- Sr2Cu (I4/mmm): DFT-r2SCAN (remark: doubtful) electronic density of states near the Fermi level (within about 0.2 eV) 0.892 states/eV per atom, average v_F 4.257 10⁵ m/s
- orthorhombic ordered ScSb0.2P0.8 (Immm): DFT (LDA) electronic density of states near the Fermi level (within about 0.2 eV) 0.173 states/eV per atom
- trigonal Cu2ScBaGe2 (P-3m1): OFR2 electronic density of states near the Fermi level (within about 0.2 eV) 0.400 states/eV per atom
- tetragonal AlRh3 (I4/mmm): DFT-PBEsol electronic density of states near the Fermi level (within about 0.2 eV) 0.849 states/eV per atom, average v_F 2.235 10⁵ m/s, Drude plasma energy ħω_p averaged over directions 3.210 eV, intraband plasma frequency ω_p (E ∥ ab) 3.261 eV, intraband plasma frequency ω_p (E ∥ c) 3.105 eV, direction-averaged ρλ 15.35 10⁻¹⁶ Ω m²
- ZrTi2CuO (I4/mcm), on the lattice of ZrTi2PdO: DFT-PBEsol electronic density of states near the Fermi level (within about 0.2 eV) 0.890 states/eV per atom
- rhombohedral AlCu2Ba (R-3m), +1.5% uniaxial strain along [0001]: DFT-r2SCAN electronic density of states near the Fermi level (within about 0.2 eV) 0.471 states/eV per atom, average v_F 6.160 10⁵ m/s, total energy per atom referenced to zero strain 1.218 meV/atom, uniaxial tensile stress (negative in compression) 1.214 GPa
- monoclinic BiTeSe (C2/m), on the lattice of SbTeSe: MS-B86bl electronic density of states near the Fermi level (within about 0.2 eV) 0.344 states/eV per atom
- B1 TiC, +0.5% uniaxial strain along [110]: WC electronic density of states near the Fermi level (within about 0.2 eV) 0.152 states/eV per atom, average v_F 5.546 10⁵ m/s
- Ni3In2Se2 (R-3m), -1.5% biaxial strain in the (11-20) plane: DFT-r2SCAN electronic density of states near the Fermi level (within about 0.2 eV) 0.492 states/eV per atom, total energy per atom referenced to zero strain 3.341 meV/atom, direction-averaged in-plane stress σ_ip (positive for tension) -2.138 GPa
- orthorhombic V2H (C222): DFT-HSE06 electronic density of states near the Fermi level (within about 0.2 eV) 0.468 states/eV per atom, average v_F 4.647 10⁵ m/s
- BaMgAg (P4/nmm): DFT (LDA) electronic density of states near the Fermi level (within about 0.2 eV) 0.795 states/eV per atom
- rhombohedral InAgSe2 (R-3m), +1.5% biaxial strain in the (11-20) plane, other dimensions held: optB88-vdW electronic density of states near the Fermi level (within about 0.2 eV) 0.330 states/eV per atom, average v_F 3.712 10⁵ m/s
- orthorhombic Al2ScSi (Cmcm): DFT-HSE06 electronic density of states near the Fermi level (within about 0.2 eV) 0.362 states/eV per atom
- hexagonal Al3Ti (P6_3/mmc): DFT-r2SCAN electronic density of states near the Fermi level (within about 0.2 eV) 0.566 states/eV per atom, VRH shear modulus G 80.07 GPa, E_Hill 194.6 GPa, ΔE (vs. I4/mmm phase) 81.29 meV/atom, VRH Poisson's ratio 0.215, longitudinal wave velocity of the polycrystalline aggregate 8.015 km/s [experiment: Al3Ti (tI8, I4/mmm): shear modulus 93 GPa (polycrystal, average of single-crystal constants); Al3Ti (I4/mmm): Young's modulus 215 GPa, Poisson's ratio 0.16 (single crystal)]
- LaNb2Ru3 (P4/mmm), +2.4% biaxial strain in the (100) plane: LDA (VWN) electronic density of states near the Fermi level (within about 0.2 eV) 0.717 states/eV per atom
- hexagonal Pd2La2GeAs (P-6m2), at 4 GPa: AM05 electronic density of states near the Fermi level (within about 0.2 eV) 0.586 states/eV per atom